| formula | symmetry | measured | method | remark | result |
|---|---|---|---|---|---|
| hexagonal diamond Si | P63/mmc | highest zone-centre phonon = 516 cm⁻¹ (4-layer polytype, powder, Raman at room temperature) | DFT-PBEsol | without LO-TO splitting | top zone-centre optical mode 504 cm^-1 |
| alpha-tin monoxide | - | volume = 18.13 Å³/atom (296 K, diffraction) | PBE+D3(BJ) | - | V/N 17.5 Å^3/atom |